DFT results

1. VRh2Ir (space group Amm2): r2SCAN meta-GGA absorption of a small sphere in water (400 to 700 nm) 5.4 μm²/μm³, absorption of a small sphere in water (700 to 1350 nm) 2.1 μm²/μm³
2. C2H4LiO5P (space group P2_1/c): r2SCAN+rVV10 mean Bader basin volume (Li) 3.0 Å³, mean Bader basin volume (H) 3.6 Å³, mean Bader basin volume (C) 7.8 Å³, mean Bader basin volume (P) 3.5 Å³, mean Bader basin volume (O) 17.0 Å³
3. C10H16MoN6 (space group P-1): r2SCAN+rVV10 electron mass (along a) 0.73 m_e, electron mass (at 16° from c) 8.4 m_e, electron mass (at 3° from the normal to the ac plane) 19 m_e
4. In3GaP4 (space group P-43m): GW (G0W0 from r2SCAN) theoretical least direct gap 1.61 eV, quasiparticle weight at valence top 0.76, quasiparticle weight at conduction bottom 0.78, theoretical band gap with spin-orbit coupling 1.58 eV, theoretical least direct gap with spin-orbit coupling 1.58 eV [measured: In0.75Ga0.25P (P63mc): band gap = 1.6 eV (nanostructure, 10 K, photoluminescence assigned to band-to-band emission)]